RPBE predicts that 2H-SnS2 (P-3m1) (remark: it relaxed far from the starting structure) has an average volume per atom of 31.6 Å3/atom.

HSE06 predicts that antifluorite Na$_{2}$Se has an average volume per atom of 26.3 Å3/atom. In experiments on it, the volume is 26.31 Å³/atom (diffraction).

r2SCAN gives CsYCdSe$_{3}$ (Cmcm, No. 63) an average volume per atom of 32.2 Å3/atom. In experiments on it, the volume is 30.91 Å³/atom (153 K, diffraction).

RPBE gives B2 CsAu an average volume per atom of 49.2 Å3/atom. When it is measured, the volume is 38.60 Å³/atom (293 K, diffraction).

AM05 gives rock-salt SrSe (Fm-3m) an average volume per atom of 30.2 Å3/atom. When SrSe (Fm-3m) is measured, the volume is 30.23 Å³/atom (diffraction).

PBE+D3 predicts that terbium iron garnet (Tb$_{3}$Fe$_{5}$O$_{12}$) has an average volume per atom of 11.8 Å3/atom. When Tb3Fe5O12 (Ia-3d) is measured, the volume is 12.02 Å³/atom (diffraction).

BEEF-vdW gives Ti5Si3 (P63/mcm) an average volume per atom of 15.4 Å3/atom. In the lab, it shows a volume of 15.57 Å³/atom (diffraction).

LAK gives empressite (AgTe) (remark: it relaxed far from the starting structure) an average volume per atom of 30.3 Å3/atom. Measurements on it find a volume of 25.74 Å³/atom (diffraction).